DFT results

[DFT-PBEsol] BeFeCoSi (F-43m): cell length a = 5.317 Å, mass density = 6.712 g/cm^3, mean nearest-neighbour (NN) spacing = 2.302 Å, average distance from Co to its 8 nearest neighbors = 2.302 Å
[PBE+D3(BJ)] TaS2, sheet, two layers, parallel, S over a hollow: cell length a = 3.306 Å, mean nearest-neighbour (NN) spacing = 2.469 Å, z_max − z_min of the atomic positions = 9.113 Å, centre-to-centre interlayer spacing = 5.975 Å
[PBE+D3(BJ)] BiSbTe3, two-dimensional crystal, two layers, parallel, Te over a deeper Te: cell length a = 4.307 Å, mean nearest-neighbour (NN) spacing = 3.056 Å, z_max − z_min of the atomic positions = 17.52 Å, centre-to-centre interlayer spacing = 10.05 Å
[rev-vdW-DF2] GeBiSbS4, two-dimensional crystal, two layers, turned 180°, S over Ge: cell length a = 3.897 Å, mean nearest-neighbour (NN) spacing = 2.679 Å, z_max − z_min of the atomic positions = 22.93 Å, centre-to-centre interlayer spacing = 12.86 Å
[DFT-PBEsol] MnNi3Al4 (P4/mmm): cell length a = 2.818 Å, cell parameter along the c axis = 12.03 Å, mass density = 5.893 g/cm^3, mean nearest-neighbour (NN) spacing = 2.484 Å, average distance from Al to its 8 nearest neighbors = 2.497 Å
[DFT-PBE] ordered Hf0.5Zr0.5N (P-6m2): cell length a = 3.174 Å, cell parameter along the c axis = 5.471 Å, mass density = 10.36 g/cm^3, mean nearest-neighbour (NN) spacing = 2.281 Å, average distance from N to its 6 nearest neighbors = 2.287 Å
[DFT (LDA)] Ta3Sn (Pm-3n): cell length a = 5.228 Å, mass density = 15.38 g/cm^3, mean nearest-neighbour (NN) spacing = 2.691 Å, average distance from Sn to its 12 nearest neighbors = 2.923 Å; vs experiment: a = 5.278 Å (X-ray diffraction)
[rev-vdW-DF2] WSe2 (tungsten(IV) selenide), two-dimensional crystal, two layers, parallel, Se over Se: cell length a = 3.299 Å, mean nearest-neighbour (NN) spacing = 2.542 Å, z_max − z_min of the atomic positions = 10.57 Å, centre-to-centre interlayer spacing = 7.202 Å
[PBE+D3(BJ)] SbSI (antimony sulphoiodide) (Pnma): cell length a = 8.433 Å, unit-cell edge length b = 4.056 Å, cell parameter along the c axis = 10.10 Å, mass density = 5.395 g/cm^3, mean nearest-neighbour (NN) spacing = 2.711 Å, average distance from Sb to its 3 nearest neighbors = 2.626 Å; vs experiment: a = 8.533, b = 4.104, c = 10.142 Å (powder, 300 K, synchrotron XRD, on the paper's own axes), density 5.33 g/cm³ (308 K, X-ray)
[DFT-PBE] Fe2Co3Pt3 (P-4m2): cell length a = 3.743 Å, cell parameter along the c axis = 7.487 Å, mass density = 13.84 g/cm^3, mean nearest-neighbour (NN) spacing = 2.605 Å, average distance from Fe to its 12 nearest neighbors = 2.647 Å
[DFT-PBEsol] ordered TiSi0.75Ge0.25 (Pmmm): cell length a = 3.614 Å, unit-cell edge length b = 4.251 Å, cell parameter along the c axis = 7.553 Å, mass density = 4.986 g/cm^3, mean nearest-neighbour (NN) spacing = 2.601 Å, average distance from Ti to its 12 nearest neighbors = 2.749 Å
[r2SCAN+rVV10] WS2, sheet, two layers, turned 180°, S over W: cell length a = 3.173 Å, mean nearest-neighbour (NN) spacing = 2.408 Å, z_max − z_min of the atomic positions = 9.396 Å, centre-to-centre interlayer spacing = 6.269 Å